Computed values

Q: What does r2SCAN+rVV10 give for VO2F [Pmmn]?
A: The volume is 12.8 Å³/atom.

Task: estimate the r²SCAN result for Ga4BeS7 [C2].
Answer: volume 20.3 Å³/atom

Q: What does r²SCAN give for Ni2Sm3B2N3 [I4/mmm]?
A: The volume is 12.8 Å³/atom.

Q: What does r2SCAN+rVV10 give for CuLa2SbSe4S [Pnma]?
A: The volume is 24.2 Å³/atom.

Task: estimate the r²SCAN result for VTiPb2O6 [I4mm].
Answer: volume 13.4 Å³/atom

Q: What does GGA-PBEsol give for AgCu4CdSn2Te4Se4 [P-42m]?
A: The volume is 26.2 Å³/atom.

Q: What does r²SCAN give for SnPtO4 [I4/m]?
A: The volume is 21.9 Å³/atom.

Task: estimate the HSE result for LaInO3 [P63cm].
Answer: volume 15.6 Å³/atom
In experiments on LaInO3 (Pnma), the volume is 13.97 Å³/atom (295 K, diffraction).

Task: estimate the r2SCAN+U result for TaV3O8 [Immm].
Answer: volume 10.4 Å³/atom

Task: estimate the r²SCAN result for Ti2BiKO6 [R3].
Answer: volume 12.4 Å³/atom

Task: estimate the r²SCAN result for W4Re3CN2 [P-6m2].
Answer: volume 12.2 Å³/atom

Q: What does r²SCAN give for Hf2GaInN2Cl2 [P-3]?
A: The volume is 19.6 Å³/atom.

Task: estimate the r²SCAN result for Ca3B7C11 [Amm2].
Answer: volume 11.5 Å³/atom

Q: What does r²SCAN give for Co2BaGe2 [I4/mmm]?
A: The volume is 20.2 Å³/atom.

Task: estimate the r2SCAN+rVV10 result for GeSbTe [P-3m1].
Answer: volume 29.6 Å³/atom

Task: estimate the HSE result for HgGa2SiAs4 [I-42m].
Answer: volume 23.4 Å³/atom

Q: What does HSE give for SiBCP [P3m1]?
A: The volume is 11.2 Å³/atom.

Q: What does r²SCAN give for HgCuKSiTe4 [P3_1]?
A: The volume is 32.0 Å³/atom.

Task: estimate the r2SCAN+rVV10 result for Cd2AsI [Pna2_1].
Answer: volume 33.2 Å³/atom

Q: What does r²SCAN give for CrB [Cmcm]?
A: The volume is 8.3 Å³/atom.
Measurements on CrB (Cmcm) find a volume of 8.50 Å³/atom (diffraction).

Task: estimate the r²SCAN result for Lu3Ge2Si2 [Immm].
Answer: volume 19.6 Å³/atom

Task: estimate the r²SCAN result for Mg2GeO4 [Fd-3m].
Answer: volume 10.0 Å³/atom
In the lab, Mg2GeO4 (Fd-3m) shows a volume of 10.01 Å³/atom (diffraction).

Task: estimate the HSE06+D3 result for SiN [P6_3/mmc].
Answer: volume 11.2 Å³/atom

Q: What does r²SCAN give for Pt9TaSc2 [P4/mmm]?
A: The volume is 15.7 Å³/atom.

Task: estimate the r2SCAN+D4 result for Cu2Li4Te3 [P-3m1].
Answer: volume 20.9 Å³/atom

Task: estimate the r2SCAN+rVV10 result for Os2O2Br5 [Cmmm].
Answer: volume 23.9 Å³/atom

Q: What does r²SCAN give for CsTlP2S6 [Imm2]?
A: The volume is 28.8 Å³/atom.

Task: estimate the r2SCAN+rVV10 result for GaBe2LiSe4 [I-4].
Answer: volume 19.5 Å³/atom

Q: What does r2SCAN+rVV10 give for Al2KCsO4 [Pbca]?
A: The volume is 15.4 Å³/atom.

Task: estimate the r2SCAN+rVV10 result for BiGa3InNa3KSb15 [Pm].
Answer: volume 31.4 Å³/atom

Q: What does r2SCAN+rVV10 give for SnCdP2 chalcopyrite?
A: The volume is 25.2 Å³/atom.

Q: What does HSE give for Pb2RbCs3Si2 [P1]?
A: The volume is 44.8 Å³/atom.